TaAlC2 (P6_3mc, No. 186) by GGA-PBEsol -> hole mass (harmonic mean over directions) 0.736 m_e, shear modulus (Hill average) 63.48 GPa, Young's modulus (Hill average) 168.8 GPa, elastic constant C11 302.3 GPa, elastic constant C12 171.4 GPa
Sn2TiGeO8 (Cmm2, No. 35) by TASK -> mean electron mass 1.17 electron masses
weberite-type TaY3O7 (C222_1, No. 20), [010] axis strained uniaxially by +2% by GGA-PBE -> calculated smallest direct gap 3.797 eV
TaNbCSi (R3m, No. 160), at 10 GPa by PET-OMat-S (machine-learned potential) -> volume 13.6 Å³ per atom
MnGa4 (Im-3m), +1.5% uniaxial strain along [111] by GGA-PBE -> lattice constant a 5.632 Å, density 6.207 g/cm³, mean distance to the nearest neighbour 2.437 Å, shortest distance from Mn to its first shell of neighbours 2.429 Å, longest distance from Mn to its first shell of neighbours 2.468 Å, mean transverse strain -0.323 % [expt.: unstrained MnGa4 (cubic PtHg4 type, Im-3m): a = 5.596 Å (300 K, powder X-ray diffraction)]
ZnHgCd2Se4 (Cm, No. 8) by GGA-PBE -> lowest optical phonon at the zone centre (negative if imaginary) 24.58 cm⁻¹
SiGe (P-3m1, No. 164), [0001] axis strained uniaxially by -3% by GFN1-xTB (tight binding) -> calculated smallest direct gap 0.876 eV
ZnAgPt2 (Pmmm, No. 47) by PET-MAD-S 1.6 (machine-learned potential) -> bulk modulus 157 GPa
Fe2Mn (C2/m, No. 12), (001)-plane biaxial strain: +1.5% by PET-OMat-S (machine-learned potential) -> volume 11.3 Å³ per atom
TiHfCN (P4/mmm) by GGA-PBE -> energy of formation -1.37 eV per atom
Y3Au3Sb4 (I-43d), -2.4% biaxial strain in the (001) plane by PET-MAD-S 1.6 (machine-learned potential) -> energy relative to the unstrained cell 12.96 meV/atom, mean in-plane stress, positive in tension -3.630 GPa
Cr3MoO12 (I4mm), on the lattice of W3MoO12 by LDA (remark: doubtful) -> mean distance to the nearest neighbour 1.741 Å, mean distance from the Cr site to its first shell of neighbours 1.876 Å